PBE run on orthorhombic ZnAs finished: a-axis lattice constant = 5.745 Å, lattice constant b = 7.324 Å, unit-cell edge length c = 7.635 Å, density ρ = 5.802 g cm⁻³, mean NN distance = 2.480 Å, smallest interatomic separation = 2.465 Å; vs measured: a = 5.679, b = 7.277, c = 7.559 Å (powder, X-ray diffraction, on the paper's own axes)
r²SCAN run on CdCr₂Se₄ spinel, Cr-site Ti, 12.5% Ti-doped finished: a-axis lattice constant = 10.84 Å, ⟨dNN⟩ (dopant site, 6-fold coordination) = 2.607 Å, change in average atomic volume = 0.889 %
PBE run on Gd3AlC in Pm-3m finished: a-axis lattice constant = 4.938 Å, density ρ = 7.044 g cm⁻³, mean NN distance = 2.674 Å, average distance between Gd and its 2 nearest neighbours = 2.469 Å
PBEsol run on ordered Sn₀.₅Ge₀.₅O₂ in No. 65, Ge-site Al, 1-in-4 replacement finished: a-axis lattice constant = 6.471 Å, lattice constant b = 6.551 Å, unit-cell edge length c = 3.053 Å, ⟨dNN⟩ (dopant site, 6-fold coordination) = 1.938 Å, change in average atomic volume = 0.069 %
PBEsol run on NbP in I41md, under +1% of biaxial strain in the (001) plane finished: a-axis lattice constant = 3.354 Å, unit-cell edge length c = 11.20 Å; vs measured: unstrained NbP (I41md): a = 3.331, c = 11.365 Å
PBEsol run on HfTa2C3 in P-3m1 finished: a-axis lattice constant = 3.177 Å, unit-cell edge length c = 7.778 Å
PBEsol run on PbBr₂ in No. 136 finished: a-axis lattice constant = 7.048 Å, unit-cell edge length c = 4.510 Å, density ρ = 5.441 g cm⁻³, mean NN distance = 2.998 Å, smallest interatomic separation = 2.998 Å; vs measured: PbBr2 (Pnma): density 6.66 g/cm³ (given as specific gravity)
r²SCAN run on NaMo₃Se₃ in No. 176, Na-site Ca, 1-in-4 replacement finished: a-axis lattice constant = 8.708 Å, unit-cell edge length c = 4.482 Å, ⟨dNN⟩ (dopant site, 12-fold coordination) = 3.352 Å, change in average atomic volume = -1.712 %
r²SCAN run on MnGeO₃ ilmenite, Ge-site B, 1-in-8 replacement finished: a-axis lattice constant = 4.976 Å, unit-cell edge length c = 14.33 Å, ⟨dNN⟩ (dopant site, 6-fold coordination) = 2.132 Å, change in average atomic volume = -1.917 %
PBE run on PdPb₂ in No. 140 finished: a-axis lattice constant = 7.020 Å, unit-cell edge length c = 5.938 Å, density ρ = 11.82 g cm⁻³, mean NN distance = 3.002 Å, smallest interatomic separation = 2.969 Å; vs measured: a = 6.849, c = 5.833 Å (CuAl2 type, X-ray diffraction)
PBEsol run on RbCd4As3 in R-3m, P substituting for As (8-fold site), 1 in 12 finished: a-axis lattice constant = 4.463 Å, unit-cell edge length c = 36.56 Å, ⟨dNN⟩ (dopant site, 8-fold coordination) = 2.859 Å, change in average atomic volume = -0.599 %
PBE run on alpha-TiPt, Pt-site Co, 1-in-16 replacement finished: a-axis lattice constant = 4.611 Å, lattice constant b = 2.775 Å, unit-cell edge length c = 4.863 Å, ⟨dNN⟩ (dopant site, 12-fold coordination) = 2.747 Å, change in average atomic volume = -0.849 %